Calculations on orthorhombic RuCo4Al2Si3 (Amm2) with PET-OMat-S (machine-learned potential) yield a ΔH_f of -0.55 eV atom⁻¹. Calculations on a substitutional magnesium impurity at the titanium site in baddeleyite-type titanium dioxide (P21/c) (1 of 8 replaced) with r²SCAN+D3(BJ) yield a net spin magnetisation per cell of 1.984 μ_B and a maximum local spin moment of 0.703 μ_B. Calculations on orthorhombic Ca2Ir5B4 (Fmmm) with r²SCAN+SOC yield a DOS near E_F (about ±0.4 eV) of 0.317 states/eV per atom. Calculations on a substitutional silicon impurity at the aluminum site (next to 7 Ag and 5 Al) in monoclinic Ag5Al7 (P2/m) (1 of 14 replaced) with TM (remark: doubtful: it includes the strain energy of another functional's geometry) yield a substitution energy of 0.40 eV. Calculations on a substitutional carbon impurity at the nitrogen site (site 4 of 7) in rhombohedral Hf4Zr2TiN7 (R3m) (x_C = 14.3%) with r2SCAN meta-GGA yield a cell parameter a of 3.207 Å, an average bond length at the dopant site (6 nearest neighbors) of 2.274 Å and a relative change in volume per atom of 1.232 %. Calculations on a neutral vacancy on the silicon sublattice (site 2 of 2) in rhombohedral ordered Sn0.375Ge0.375Si0.25 (R3m) (32-atom supercell, elemental reference states) with r²SCAN-L (remark: doubtful: it includes the strain energy of another functional's geometry) yield a formation enthalpy of 0.79 eV. Calculations on the (101) face of tetragonal W2Mo (I4/mmm) (11.9 Å thin film) with PET-OMAD-S (machine-learned potential) yield a surface formation energy of 3.73 J/m^2. With DFT-LDA, we obtain for AlB2-type niobium diboride a DOS near E_F (about ±0.4 eV) of 0.325 states/eV per atom. Calculations on Au substituting for Ru in YRu2Ga2B (P4/mmm) (1 in 8) with r²SCAN+rVV10 yield a DOS near E_F (about ±0.4 eV) of 0.365 states/eV per atom. With r²SCAN+SOC, we obtain for the (110) face of tetragonal CdSnBi2 (I-42d) (4.7 Å thin film) a VBM depth below vacuum of 4.47 eV. With DFT-LDA, we obtain for Zr2Ti3Si4 (P21/c) (remark: doubtful: it includes the strain energy of another functional's geometry) a ΔH_f of -1.01 eV atom⁻¹. With DFT (PBEsol), we obtain for the (001) face of monoclinic WP4 (C2/c) (5.4 Å thin film) a surface formation energy of 1.22 J/m^2. Calculations on Co4InSe8 (I-4m2) with rev-vdW-DF2 yield a DOS near E_F (about ±0.4 eV) of 0.650 states/eV per atom. Calculations on Bi substituting for Sb in AuSb (R-3m) (1 in 14) with GAM (remark: doubtful: it includes the strain energy of another functional's geometry) yield a substitution energy of -0.06 eV. With DFT (PBEsol), we obtain for the (100) face of orthorhombic NiAl2 (Immm) (6.2 Å thin film) a mean nearest-neighbour (NN) spacing of 2.502 Å, a distance between the top and bottom atomic planes of the slab of 4.708 Å and a minimum nearest-neighbour distance of 2.408 Å. With HSE06 hybrid DFT, we obtain for a neutral vacancy on the sulfur sublattice (site 3 of 4) in trigonal ordered ZnS0.5Se0.375Te0.125 (P3m1) (48-atom host supercell) an average outward displacement of the defect's nearest neighbors of -0.039 Å and a largest displacement magnitude among host-lattice atoms of 0.747 Å. Calculations on triclinic ordered Al1.5Ga0.5Te5 (P1) with r²SCAN+D3(BJ) (remark: doubtful) yield a directionally averaged hole effective mass (harmonic mean) of 0.337 m_0. Calculations on tetragonal CaY2AlO (P4/mmm) with SevenNet-0 (machine-learned potential) yield a V/N of 21.5 Å³/atom. Calculations on monoclinic C8N4H24BrCl (P21) with DFT-LDA (remark: doubtful: it includes the strain energy of another functional's geometry) yield a ΔH_f of -0.40 eV atom⁻¹. Calculations on orthorhombic ordered CdS0.4Te0.6 (Imm2) with DFT (PBEsol) yield a softest optical mode frequency at q = 0 (negative if unstable) of 29.54 cm^-1. Calculations on monoclinic ordered BiSbSe1.5Te1.5 (P2/m) with DFT-LDA yield a softest optical mode frequency at q = 0 (negative if unstable) of 39.43 cm^-1. With DFT (PBEsol), we obtain for a neutral vacancy on the zinc sublattice in tetragonal PdCuZnAl (P4mm) (32-atom supercell, elemental reference states) a formation enthalpy of 1.36 eV. Calculations on a neutral yttrium-on-zinc antisite defect in cubic YIrZn4 (F-43m) (24-atom host supercell) with r2SCAN meta-GGA yield a calculated largest eigenvalue gap in the neighborhood of the Fermi level of 0.592 eV and a calculated E_gap (HOMO-LUMO) of 0.000 eV. Calculations on a substitutional boron impurity at the selenium site (site 1 of 2) in rhombohedral indium monoselenide (1 of 14 replaced) with r²SCAN+D3(BJ) yield a calculated largest eigenvalue gap in the neighborhood of the Fermi level of 0.952 eV and a calculated E_gap (HOMO-LUMO) of 0.000 eV. Experimentally, undoped InSe (γ, R3m) has a band gap of 1.26 eV (single crystal, 300 K, direct). With HSE06 hybrid DFT, we obtain for a substitutional bismuth impurity at the magnesium site in sellaite (magnesium fluoride) (1 of 8 replaced) a calculated largest eigenvalue gap in the neighborhood of the Fermi level of 4.580 eV, a calculated E_gap (HOMO-LUMO) of 1.835 eV and a net spin magnetisation per cell of 1 μ_B. When undoped MgF2 (P42/mnm) is measured, the band gap is 12.4 eV (reflectance). Calculations on the (110) face of cubic LiGaSi (F-43m) (4.1 Å thin film) with r2SCAN meta-GGA (remark: doubtful: the gap is so narrow that the bands may be crossed or inverted) yield a calculated band gap E_g of 0.02 eV. Calculations on a neutral vacancy on the zinc sublattice in hexagonal FeZn2Al6 (P-62m) (27-atom host supercell) with BEEF-vdW yield a DOS near E_F (about ±0.4 eV) of 0.525 states/eV per atom. Calculations on a substitutional aluminum impurity at the magnesium site (13-fold site) in orthorhombic Mg5Pd2Cu (Pbam) (1 of 20 replaced) with r2SCAN meta-GGA yield a substitution energy of -0.43 eV. With SevenNet-0 (machine-learned potential), we obtain for a substitutional nickel impurity at the zinc site in orthorhombic CrPd6Zn (Pmmm) (1 of 4 replaced) a substitution energy of 1.58 eV. With DFT (PBEsol), we obtain for a substitutional tungsten impurity at the titanium site (next to 4 Co, 4 Ru and 6 Ti) in tetragonal Ti3RuCoCu (P4mm) (1 of 12 replaced) a DOS near E_F (about ±0.4 eV) of 0.964 states/eV per atom. Calculations on Ag2Ga3Sn3 (C222) with r²SCAN+SOC yield a ΔH_f of 0.21 eV atom⁻¹. With GW (G0W0 from HSE06), we obtain for a substitutional sulfur impurity at the selenium site (site 1 of 2) in orthorhombic cadmium selenide (Pmmn) (1 of 12 replaced) a calculated largest eigenvalue gap in the neighborhood of the Fermi level of 1.756 eV and a calculated E_gap (HOMO-LUMO) of 1.756 eV. Experimentally, undoped CdSe (hexagonal, point group 6mm) has a band gap of 1.67 eV (single crystal, 298 K, direct).